Simulation summary

formula & space group & case & theory & calculated bandgap [eV] & experimental value \\
\hline
gallium aluminum phosphide Ga2Al5P7 & R3m & [11-20] axis strained uniaxially by +2% & PBEsol+D3 & 1.22 & - \\
intermetallic NbMo & C2/m & - & LDA & 0.00 & - \\
Cs4ZnCdSb2H2 & Pm & +1% uniaxial strain along [001], other dimensions held & PBEsol0 & 2.50 & - \\
PbHfS3 & Pnma & - & GLLB-SC & 1.99 & - \\
SrPdIn3Ga & Cm & -1.5% uniaxial strain along [010], other dimensions held & HSE06 & 0.00 & - \\
C12H4N4S3 & Pna21 & P = 1.5 GPa & DD-r2SCANH & 2.32 & - \\
SrPdCu4 & P-6m2 & - & PBEsol & 0.00 & - \\
intermetallic La4Al3 & R-3 & - & r2SCAN+SOC & 0.00 & - \\
strontium lead oxide Sr3Pb5O8 & I4mm & at the lattice parameters of Ba3Pb5O8 & HSE06 & 2.53 & - \\
Zr3PtS6Se2 & C2/m & - & rev-vdW-DF2 & 0.41 & - \\
magnesium niobium oxide Mg3Nb2O8 & C2/m & [100] axis strained uniaxially by -2% & HSE06 & 5.95 & - \\
Nb3Ir & Pm-3n & -2.4% biaxial strain in the (111) plane & HSE06 & 0.00 & unstrained Nb3Ir (Pm-3n): band gap 0 eV (a metal, no gap) \\
SrGeP2O8 & C2/m & +2.4% biaxial strain in the (001) plane & DD-r2SCANH & 8.10 & - \\
CoSn & Pm-3m & - & HSE06 & 0.00 & CoSn (P6/mmm): band gap 0 eV (metallic, no gap) \\
SnGeSi2O8 & Pm & - & r2SCAN & 3.15 & - \\
Al8N4AsP3 & Cm & [010] axis strained uniaxially by +0.75% & HSE06 & 0.78 & - \\